DFT results

crystal; symmetry; case; functional; theoretical minimum vertical band gap [eV]; experiment
Cu2InGaO4; P-3m1, trigonal; -; PBE; 1.053; -
MoSeTe; R3m; -1.2% biaxial strain in the (0001) plane; HSE06@PBE; 1.887; -
2H-copper gallium oxide; P63/mmc, hexagonal; -; GW (G₀W₀@PBEsol); 2.753; CuGaO2 (Pna21): band gap 1.47 eV (powder, diffuse reflectance absorption edge)
HfSn2GeO8; Pmmm, orthorhombic; biaxially strained by -1.6% in the (100) plane; PBEsol; 1.357; -